Within BLYP, a neutral missing Se atom (v(Se)) (site 1 of 3) in W2SSe3 (P3m1) (supercell size: 24 atoms, reference: pure elements) (remark: doubtful: it includes the strain energy of another functional's geometry) is found to have an E_f of 1.59 eV.
Al3B3N3SbP2 (P-62m) was studied in HSE06 hybrid DFT, where its calculated band gap E_g equals 0.00 eV.
Within WC, a sheet of MoWSe4 is found to have an ionisation energy of 5.38 eV.
a (1 0 0)-oriented Mg2SnSiN4 surface (I-4) (film 9.5 angstroms in thickness) was studied in PBE+D3 (remark: doubtful: it includes the strain energy of another functional's geometry), where its surface energy γ equals 3.08 J m-2.
Ru4Al3Ge (Im-3m) was studied in PET-OMAD-S (machine-learned potential), where its aggregate shear-wave velocity V_S equals 3.437 km s⁻¹ and its Debye temperature Θ_D from the average sound velocity equals 483.8 K.
a (1 1 0)-oriented RuIrCo3 surface (I4mm) (film 3.7 angstroms in thickness) was studied in r2SCAN meta-GGA (remark: doubtful: it includes the strain energy of another functional's geometry), where its surface energy γ equals 2.63 J m-2.
Within DFT-LDA, a (0 1 0)-oriented TiSnO4 surface (Cmmm) (film 13.4 angstroms in thickness) is found to have an electron affinity of 5.77 eV.
Within PBEsol+D3(BJ), a (0 1 0)-oriented GaAl3PAs3 surface (Cm) (film 4.0 angstroms in thickness) is found to have an ionisation energy of 5.59 eV.
V substituting for Nb in TaNbRu5Co (Immm) (1 in 4) was studied in RPBE, where its N(E) within ~0.4 eV of E_F equals 1.125 states/eV per atom.
Ba4F4I3Cl (I4mm) was studied in SevenNet-l3i5 (machine-learned potential), where its modulus of rigidity (Hill average) equals 9.59 GPa, its VRH Young's modulus equals 24.39 GPa, its highest zone-center phonon frequency of the computed cell equals 270.5 cm-1, its enthalpy of mixing ΔH_mix from the P4/nmm end members BaFI and BaFCl equals 12.00 meV per atom, its isotropic Poisson ratio (VRH) equals 0.271 and its speed of sound (longitudinal, polycrystalline) equals 2.512 km s⁻¹.
Within GGA-PBEsol, ZrTaMoWSi8 (P2) is found to have a V/N of 14.3 Å³ per atom.
Within DFT-LDA, a sheet of HfNI (R-3m) (2 layers) is found to have an ionisation energy of 5.20 eV.
a (0 1 0)-oriented cotunnite SrF2 surface (film 3.8 angstroms in thickness) was studied in GGA-PBE, where its calculated smallest direct gap equals 6.862 eV.
Within revTPSS, NbSiC2 (P3m1) is found to have a N(E) within ~0.4 eV of E_F of 0.287 states/eV per atom.
Within GGA-PBEsol, a (0 1 0)-oriented Ru3NiPt2Al6 surface (Cmmm) (film 12.8 angstroms in thickness) (remark: doubtful) is found to have a N(E) within ~0.2 eV of E_F of 0.379 states/eV per atom.
The neutral O interstitial (O(i)) in AlB2-type YB2 (P6/mmm) (24 atoms per supercell) was studied in GGA-PBEsol, where its N(E) within ~0.4 eV of E_F equals 0.285 states/eV per atom.
Within SevenNet-l3i5 (machine-learned potential), LaSc2S3 (Immm) is found to have a modulus of rigidity (Hill average) of 35.16 GPa, a VRH Young's modulus of 94.04 GPa, a highest zone-center phonon frequency of the computed cell of 330.8 cm-1, an enthalpy of mixing ΔH_mix from the Fm-3m end members LaS and ScS of 32.91 meV per atom, an isotropic Poisson ratio (VRH) of 0.337 and a speed of sound (longitudinal, polycrystalline) of 5.684 km s⁻¹.
Within GGA-PBE, a (1 1 0)-oriented SrN2 surface (I4/mmm) (film 13.6 angstroms in thickness) is found to have a N(E) within ~0.2 eV of E_F of 0.570 states/eV per atom.
Within PBE+D3(BJ), a two-dimensional (2D) nanosheet of InGaSe2 (P-3m1) (2 layers thick) is found to have a cleaving energy of 0.29 J m-2.
Within GGA-PBE, Si substituting for Ga in B2 NiGa (Pm-3m) (1 in 16) is found to have a substitution energy of -0.04 eV.
ε-Ag3Sn was studied in PET-MAD-S 1.6 (machine-learned potential), where its V/N equals 18.9 Å³ per atom. Measurements on it find a volume of 18.49 Å³/atom (diffraction).
A sheet of Mg3ICl5 (P31m) (1 layer) was studied in r2SCAN+D3(BJ), where its ΔE_f equals -2.02 eV per atom.
Pt (Fm-3m) was studied in GGA-PBEsol, where its V/N equals 15.0 Å³ per atom. In experiments on it, the volume is 15.09 Å³/atom (diffraction).
Within RPBE, a (0 0 1)-oriented ScAlO3 surface (C2/m) (film 19.2 angstroms in thickness) is found to have an ionisation energy of 5.79 eV.